Crystal; Space group; Case; Theory; Remark; Result; experiment
HgZn5S4Te2; R3; +4.5% shear strain between [11-20] and [0001]; hybrid DFT (HSE06); -; calculated band gap 1.5 eV; -
defect chalcopyrite ZnAl2Te4; -; -; DFT-PBEsol; -; electron effective mass 0.32 m_e; -
ordered Hg0.2Cd0.8S0.2Te0.8; R3m; ε_biax = +1.6% in the (0001) plane, all other strains zero; hybrid DFT (HSE06); -; calculated band gap 0.7 eV; -
ordered Sn0.125Si0.875; P3m1; +1.2% biaxial strain parallel to (0001); MS-B86bl; doubtful: the gap is so narrow that the bands may be crossed or inverted; calculated smallest direct gap 0.286 eV; -
RbVF6; R-3m; -; hybrid DFT (HSE06); -; "calculated smallest direct gap 5.160 eV; hole mass (harmonic mean over directions) 4.727 m_e"; -
TaCo2Al; P4/mmm; -; DFT-PBEsol; -; volume 12 Å³/atom; -
Ga4PAsSb2; Pmm2; -0.75% uniaxial strain along [010]; DFT (r2SCAN); -; volume 25 Å³/atom; -
BaHfSb2; R-3m; -; DFT (r2SCAN); without LO-TO splitting; highest zone-center phonon 142 cm-1; -
SnFCl; P4/nmm; -; hybrid DFT (HSE06); -; calculated smallest direct gap 3.961 eV; -
Sn5Ge2Pb3; Imm2; -; optB88-vdW; -; density of states within about 0.2 eV of the Fermi level 0.213 states/eV per atom; -
MgCd3Hg2Se6; P3m1; -; DFT-PBEsol; -; volume 28 Å³/atom; -
ZrGeO4; Cmmm; -; DFT-PBEsol; without LO-TO splitting; highest zone-center phonon 781 cm-1; ZrGeO4 (I41/a): highest zone-centre phonon 802 cm⁻¹ (powder, Raman spectroscopy)
vacancy-ordered double perovskite Cs2ZrBr6; -; -; DFT-PBEsol; without LO-TO splitting; highest zone-center phonon 224 cm-1; -
NbAg4; I4/m; -; MACE-MPA-0 (machine-learned potential); -; volume 18 Å³/atom; -
CoPdAgIn; Pmmm; sheared by +1.5% between the [001] and [010] axes; DFT-PBEsol; doubtful: it relaxed to a cell whose proportions differ from the given one's by over 8%; magnetic moment 0.3 μB/atom; -
AgHfPO5; C2/c; -; DFT-PBEsol; -; calculated band gap 2.9 eV; -
SnSeS4; P2/m; -; BEEF-vdW; doubtful; electron effective mass 0.49 m_e; -
O1-NiO2; -; sheared by +1.5% between the [11-20] and [0001] axes; MACE-MPA-0+D3(BJ) (machine-learned potential); doubtful: it relaxed to a cell whose proportions differ from the given one's by over 8%; lowest optical phonon at the zone centre (negative if imaginary) 435.3 cm⁻¹; -
TiAl3-type Pd3In; -; at 7.5 gigapascals; hybrid DFT (HSE06); -; "density of states within about 0.2 eV of the Fermi level 0.267 states/eV per atom; mean Fermi velocity 9.541 10⁵ m/s"; -
La2AsS; P4/mmm; -; hybrid DFT (HSE06); -; "elastic constant C13 24.66 GPa; elastic constant C33 187.5 GPa; elastic constant C44 32.10 GPa; Poisson's ratio (Hill average) 0.251; longitudinal speed of sound in a polycrystal 4.895 km/s; transverse speed of sound in a polycrystal 2.823 km/s"; -
YInAl2N4; I-4; +1.5% biaxial strain in the (001) plane; hybrid DFT (HSE06); -; "calculated smallest direct gap 3.285 eV; energy relative to the unstrained cell 2.183 meV/atom; mean in-plane stress, positive in tension 1.734 GPa"; -
ordered CsSr0.5Ca0.5IBr2; I4/mmm; -; DFT-PBEsol; -; lowest optical phonon at the zone centre (negative if imaginary) -31.78 cm⁻¹; -
Cs4Pt2S2TeSe; Cm; -; PET-OMat-S+D3(BJ) (machine-learned potential); -; formation energy -0.9 eV/atom; -
NbPt2; Immm; -1.6% biaxial strain parallel to (001); DFT-PBEsol; -; volume 15 Å³/atom; unstrained NbPt2 (Immm): volume 15.60 Å³/atom (diffraction)